Computed values

crystal; space group; case; method; remark; result; expt.
CuSnF6; No. 2; Sn-site Al (AlSn), sublattice concentration 1/4; DFT-PBEsol; -; "total spin magnetic moment of the cell 5 μ_B; maximum local spin moment 0.902 μ_B"; -
TiGe2O6 (001); No. 5; t_film = 11.6 Å; DFT-r2SCAN; doubtful: it includes the strain energy of another functional's geometry; surface formation energy 0.84 J/m^2; -
beta-Si3N4; P63/m; neutral N vacancy (site 1 of 2), 28-atom cell; DFT-PBEsol; -; "theoretical largest gap near EF 2.276 eV; theoretical ε(lowest unoccupied) − ε(highest occupied) 0.000 eV"; undoped Si3N4 (amorphous): band gap = 5.0 eV (approximate value)
SiGeN2O; No. 4; -; PBE+D3(BJ); doubtful: it includes the strain energy of another functional's geometry; heat of formation -1.15 eV per atom; -
InAlSb2; R3m; -; DFT-PBE; -; theoretical ε(lowest unoccupied) − ε(highest occupied) 0.193 eV; -
ordered In0.5Ga0.5Se; No. 186; -; r2SCAN+rVV10; -; hole effective mass (harmonic mean over directions) 0.208 m0; -
YCuAsP; No. 129; -; DFT-PBEsol; -; average volume per atom 17.2 Å³ per atom; -
CdHgZnTe3 (010); No. 44; t_film = 6.7 Å; DFT-PBE; -; ionization potential (IP) 5.00 eV; -
ordered SnS0.5Te0.5 (11-20); No. 166; t_film = 4.3 Å; DFT-PBEsol; -; theoretical direct band gap 1.325 eV; -
MgMnGe; -; (001)-oriented film, around 13 angstroms thick, outermost magnesium swapped out for gallium; DFT-PBEsol; -; maximum local spin moment 2.189 μ_B; -
tetragonal ZrO2 (100); -; t_film = 16.3 Å; DFT (LDA); doubtful: it includes the strain energy of another functional's geometry; surface formation energy 1.53 J/m^2; ZrO2 (tetragonal, P42/nmc): mean surface energy = 0.9 J/m² (nanostructure, surface enthalpy, nanocrystalline samples, area from XRD crystallite size, oxide melt solution calorimetry)
InGaSbBi (11-20); No. 160; t_film = 9.1 Å; PBE+D3(BJ); -; electron affinity (EA) 3.88 eV; -
C (111); No. 227; 4.1 Å thick hydrogen-passivated film; DFT-HSE06; -; theoretical Eg 3.85 eV; bulk C (diamond, Fd-3m): band gap = 5.4 eV (298 K)
wurtzite GaAs; -; -; HSE06@PBE; -; theoretical direct band gap 1.117 eV; GaAs (zincblende, F-43m): band gap = 1.42 eV (297 K, earlier measurement quoted from literature)
Ta3VO10; No. 38; Ta-site Mo (Mo_{Ta}) (site 3 of 3), sublattice concentration 1/9; DFT-HSE06; doubtful; theoretical largest gap near EF 2.507 eV; -
Hf2TiN3; Immm; (001) surface, 4.7 Å film; DFT-PBEsol; -; "average nearest-neighbor distance ⟨dNN⟩ 2.142 Å; slab thickness between the outermost nuclei 2.946 Å; minimum nearest-neighbour distance 2.136 Å"; -
Zr3NbTi4Si8; No. 25; -; DFT-PBE; -; "unit cell dimension a 3.739 Å; length of lattice vector b 7.640 Å; c-axis length 9.010 Å; crystal density 5.050 g/cc; average nearest-neighbor distance ⟨dNN⟩ 2.644 Å; mean bond length at the Zr site for 12-fold coordination 2.901 Å"; -
Fe2PtNi (110); No. 47; t_film = 6.3 Å; EAM (force field); -; surface formation energy 2.13 J/m^2; -
VNiSi; F-43m; (110) surface, 9.6 Å film; DFT-PBEsol; -; "average nearest-neighbor distance ⟨dNN⟩ 2.299 Å; slab thickness between the outermost nuclei 7.806 Å; minimum nearest-neighbour distance 2.253 Å"; -
BiSbSTe2; R3m; sheet, 1 layer; r2SCAN+rVV10; -; cleavage energy Ecl 0.30 J/m^2; -
MoCr2Si6; No. 21; -; DFT (LDA); -; theoretical Eg 0.19 eV; -
tetragonal SiS2; I-42d; (110) surface, 11.4 Å film; PBE+D3; -; theoretical Eg 2.42 eV; -
Au2AgSn; No. 187; -; MACE-MPA-0 (machine-learned potential); -; wavenumber of the lowest-lying optical phonon at the Brillouin zone centre (negative if imaginary) 63.93 cm^-1; -
K2BiSbTe4 (010); No. 12; t_film = 8.9 Å; DFT-PBEsol; -; ionization potential (IP) 4.40 eV; -
wurtzite AlP; P63mc; (10-10) surface, 13.4 Å film; DFT (LDA); -; surface formation energy 0.96 J/m^2; -
CSi3; R-3m; -; DFT-r2SCAN; doubtful; electronic DOS in a window of about ±0.4 eV centered on the Fermi energy 0.151 states/eV per atom; -
β-Mg2Si (110); -; t_film = 6.7 Å; DFT-PBEsol; -; surface formation energy 0.95 J/m^2; -
Zn2Cd4Se3Te3; Cm; -; Stillinger-Weber (force field); -; bulk modulus B0 55 GPa; -
Ru2RhCo2; R3m; (11-20) surface, 6.5 Å film; DFT-r2SCAN; -; "electronic DOS in a window of about ±0.2 eV centered on the Fermi energy 1.243 states/eV per atom; spin polarization near the Fermi level -8.77 %; maximum local spin moment 2.069 μ_B"; -
Pd2Ni3; C2/m; (001) surface, 16.4 Å film; DFT-PBE; -; work function φ 4.83 eV; -
Pb3S2Se (11-20); No. 164; t_film = 6.3 Å; PW91; doubtful: it includes the strain energy of another functional's geometry; surface formation energy 0.51 J/m^2; -
InGa2N3; No. 186; N-site C (CN) (next to 1 Ga and 3 In), sublattice concentration 1/18; DFT (LDA); doubtful: the moment doesn't fit the electron count, so bands are partly filled on this k-mesh; "total spin magnetic moment of the cell 0.746 μ_B; maximum local spin moment 0.327 μ_B"; -